Computed values

crystal & space group & case & theory & remark & result & expt. \\
\hline
monoclinic Sc2InN3 & P2_1/m, no. 11 & (100) face, d_slab = 11.1 Å & DFT (PBEsol) & - & surface energy 2.50 J/m² & - \\
Ga3Al2P3As2 & Cm & - & r²SCAN+rVV10 & - & calculated widest gap near the Fermi level 1.863 eV; calculated gap between filled and empty levels 1.863 eV & - \\
tetragonal ScGa2AlN4 & P-42m, no. 111 & substitutional yttrium impurity at the scandium site, 1/4 substitution & DFT (PBEsol) & - & lattice constant a 4.605 Å; lattice constant c 4.536 Å; mean distance from the doped site to its 4 nearest neighbours 2.175 Å; change in volume per atom 1.579 % & - \\
orthorhombic FeCoNi & Imm2, no. 44 & - & DFT-LDA & doubtful & density of states within about 0.2 eV of the Fermi level 1.391 states/eV per atom; spin polarisation near the Fermi level -33.11 % & - \\
trigonal In2GaP2Bi & P3m1, no. 156 & substitutional tin impurity at the bismuth site, 1/4 substitution & DFT-LDA & - & density of states within about 0.4 eV of the Fermi level 0.100 states/eV per atom & - \\
α-cristobalite SiO2 & P4_12_12, no. 92 & (001) face, d_slab = 8.6 Å & HSEsol & - & calculated smallest direct gap 5.542 eV & bulk SiO2 (P42/mnm): optical gap 8.75 eV (single crystal, 290 K, optical absorption threshold) \\
rhombohedral B2CSe & R3m, no. 160 & 2D form, 1 layer thick & DFT-LDA & doubtful: it includes the strain energy of another functional's geometry & formation energy 0.28 eV per atom & - \\
rhombohedral Lu4Al3GaO12 & R3, no. 146 & - & HSE06 hybrid DFT & doubtful: it includes the strain energy of another functional's geometry & energy of mixing from LuAlO3 and LuGaO3 in the R32 structure -0.135 meV/atom & - \\
Li3LaBi2 & - & (10-10) film, about 12 Å thick, with Cu for the outermost Li & DFT (PBEsol) & - & electron affinity 4.36 eV & - \\
MnSO4 & Cmcm & - & r2SCAN meta-GGA & - & formation energy -1.78 eV per atom & formation enthalpy -1065.2 kJ/mol (orthorhombic) \\
LiBiHf2O6 & R3 & - & DFT-LDA & - & hole mass (harmonic mean over directions) 2.109 m_e & - \\
MoSi2-type FeAl2 & I4/mmm & (100) surface, 7.4 Å film & r²SCAN+rVV10 & doubtful & work function 4.24 eV & - \\
tetragonal MnFe3 & P4/mmm, no. 123 & neutral vacancy on the iron sublattice (next to 4 Fe and 4 Mn), Fe-rich environment, 32 atoms per supercell & r2SCAN meta-GGA & doubtful: it includes the strain energy of another functional's geometry & formation energy 2.39 eV & - \\
SnCu & - & film with its surfaces parallel to the (10-10) planes, ca. 7 Å thick & AM05 & - & work function 4.15 eV & - \\
cubic BiSb3 & Fm-3m, no. 225 & - & DFT (PBE) & doubtful: it includes the strain energy of another functional's geometry & energy of mixing from Sb and Bi in the Im-3m structure 3.930 meV/atom & - \\
zinc blende CdTe & F-43m, no. 216 & (110) face, d_slab = 13.8 Å & DFT (PBEsol) & - & ionization potential 5.25 eV & ionisation energy 5.8 eV ((110) face) \\
monoclinic ScInAl4N6 & Cm, no. 8 & - & PET-OMAD-S+D3(BJ) (machine-learned potential) & - & shear modulus (Hill average) 81.67 GPa; Young's modulus (Hill average) 212.6 GPa; highest zone-centre vibration of the computed cell 773.0 cm⁻¹; energy of mixing from InAl2N3 and ScAl2N3 in the Cm structure 0.709 meV/atom; Poisson's ratio (Hill average) 0.302; longitudinal speed of sound in a polycrystal 8.259 km/s & - \\
ST12 Ge & - & (001) face, 8.8 Å thick hydrogen-passivated film & DFT (PBEsol) & - & ionization potential 5.11 eV & - \\
cubic K2OsBr6 & Fm-3m, no. 225 & substitutional chlorine impurity at the bromine site, 1/24 substitution & r2SCAN meta-GGA & - & spin polarisation near the Fermi level -96.16 %; net spin moment of the cell 8 μB; largest spin moment on one atom 1.571 μB & - \\
rhombohedral Ga5As4Sb & R3m, no. 160 & (11-20) face, d_slab = 8.3 Å & DFT (PBE) & - & surface energy 0.48 J/m² & - \\
Zn2SiO4 & I-42d & neutral Zn vacancy, 28-atom cell, from the pure elements & r2SCAN meta-GGA & doubtful: it includes the strain energy of another functional's geometry & formation energy 7.09 eV & - \\
tetragonal TlGaTe2 & I4/mcm, no. 140 & (101) face, d_slab = 5.3 Å & DFT (PBEsol) & - & electron affinity 4.19 eV & - \\
Au4Ag & Immm & (001) surface, 14.7 Å film & DFT (PBEsol) & doubtful: it includes the strain energy of another functional's geometry & surface energy 1.18 J/m² & - \\
WTeSe & P63mc & - & HSE06@PBE & - & calculated band gap 1.18 eV & - \\